First-principles data

When ZrGa12 (Fm-3m) is calculated with r2SCAN+rVV10+SOC, the volume per atom is 21.7 Å3/atom.
We ran rVV10 on Ti4MoWSe2Te10 (Cm) (uniaxially strained by -2% along [010]) and found that its volume per atom is 26.6 Å3/atom.
We ran SOGGA11 on Au8Zn2Al (C2/m) and found that its volume per atom is 16.7 Å3/atom.
When WTiSSe3 (C2/m) is calculated with r2SCAN+D3(BJ), the volume per atom is 20.6 Å3/atom.
We ran r2SCAN+D3(BJ) on HfSnSe4 (P-1) (P-1 ordering, 50% unlike pairs) and found that its volume per atom is 26.3 Å3/atom.
We ran PET-OMat-S (machine-learned potential) on Zr2CoPdSi2 (C2/m) and found that its volume per atom is 15.8 Å3/atom.
We ran PET-OMat-S (machine-learned potential) on Zr4Ag3Pt5Sn4 (P-43m) and found that its volume per atom is 19.1 Å3/atom.
When W2MoSe6 (P-6m2) (at a pressure of 1.5 GPa) is calculated with HSE06+D3, the volume per atom is 20.0 Å3/atom.
We ran PET-MAD-S 1.6 (machine-learned potential) on Ag9Pt (Pmmm) and found that its volume per atom is 17.2 Å3/atom.
We ran PET-MAD-S 1.6 (machine-learned potential) on LaHg2Zn (Fm-3m) and found that its volume per atom is 23.5 Å3/atom.
When Ba3Sc2HfO9 (P-3m1) is calculated with vdW-DF-cx, the volume per atom is 14.5 Å3/atom.
When ordered SnS1.5Se0.5 (C2/m) ((001) biaxial strain, ε = +2%) is calculated with rev-vdW-DF2, the volume per atom is 25.0 Å3/atom.
We ran PET-OMat-S (machine-learned potential) on AgPS3 (Immm) and found that its volume per atom is 28.0 Å3/atom. As measured, AgPS3 (C2/m) has a volume of 21.13 Å³/atom (diffraction).
When PdSe2Br6 (P-1) is calculated with r2SCAN+D3(BJ), the volume per atom is 30.7 Å3/atom.
We ran MACE-MPA-0 (machine-learned potential) on TiMoN2 (P4/mmm) and found that its volume per atom is 9.8 Å3/atom.
When C9H8ClNO3 (P-1) is calculated with HSE06+D3, the volume per atom is 10.7 Å3/atom. Experiment gives it a volume of 10.76 Å³/atom (120 K, diffraction).
When MoRu4Al3 (P4/mmm) is calculated with HISS, the volume per atom is 13.3 Å3/atom.
We ran mBEEF on TiTaFeCo (F-43m) (-3% biaxial strain in the (001) plane) (remark: doubtful) and found that its volume per atom is 13.1 Å3/atom.
We ran r2SCAN on RbLiCuAs (P2_1/m) ((001) biaxial strain, ε = +3%) and found that its volume per atom is 26.2 Å3/atom.
We ran PBEsol on Hf2Co2Ag (P4/mbm) and found that its volume per atom is 15.5 Å3/atom.
We ran PET-OMat-S (machine-learned potential) on C15 TaV2 (Fd-3m) and found that its volume per atom is 15.1 Å3/atom. When it is measured, the volume is 15.29 Å³/atom (diffraction).
We ran EAM (force field) on TaFeNi2 (P4/mmm) and found that its volume per atom is 12.0 Å3/atom.
When Ni2AgSn2 (P3m1) is calculated with PET-OMat-S (machine-learned potential), the volume per atom is 17.4 Å3/atom.
We ran r2SCAN+D4 on MgCd3O4 (Cmmm) (Immm order) and found that its volume per atom is 12.1 Å3/atom.